r²SCAN predicts that NiCaGe(101) [Pnma] (spin-restricted) has a surface energy γ of 0.68 J m⁻².

r²SCAN predicts that tetragonal lead titanate [P4mm] has a cell volume per atom of 13.2 Å^3/atom. Measurements on PbTiO3 (P4mm) find a volume of 12.63 Å³/atom (diffraction).

r²SCAN gives ReVO4 [C2/m] a bulk modulus K of 260 GPa.

PBE0 gives Zr15MnO32 [P1] a cell volume per atom of 11.1 Å^3/atom.

LDA gives Nb5Ge [Cmmm] a modulus of elasticity in shear of 39 GPa and a Young's modulus E of 109 GPa.

r²SCAN predicts that the (10-1) surface of Ag16In15AsSe16S16 [C2] has a surface energy γ of 0.56 J m⁻².

r²SCAN gives Ni2ZrSi2 [I4/mmm] a net spin moment of 0.00 μ_B/atom.

r²SCAN gives Ga2Mo(010) [Cmcm] a surface energy γ of 1.40 J m⁻².

r²SCAN predicts that HfGe(210) [Pnma] has a surface energy γ of 1.16 J m⁻².

r²SCAN predicts that WZr3N6 [Cmc2_1] has a bulk modulus K of 188 GPa.

r²SCAN predicts that Fe4TmGe2 [P4_2/mnm] has a density ρ of 8.55 g/cm3, a decomposition energy (negative if stable) of 61 meV/atom and a DOS at E_F of 0.49 per eV per atom.

r²SCAN gives Ru3Re(30-31) [P6_3/mmc] an electron work function of 4.84 eV.

r²SCAN gives Hf2AlC MAX phase [P63/mmc] a bulk modulus K of 145 GPa.

r²SCAN predicts that calcium orthovanadate [C2/c] has a bulk modulus K of 99 GPa. In the lab, Ca3V2O8 (trigonal whitlockite-related, R3c) shows a bulk modulus of 69 GPa (296 K, high-pressure synchrotron powder XRD).

r2SCAN+rVV10 predicts that SnKSb(10-10) [P6_3mc] has a surface energy γ of 0.51 J m⁻².

r²SCAN predicts that Al31FeO48 [R3] (remark: the magnetic order is undecided) has a net spin moment of 0.06 μ_B/atom.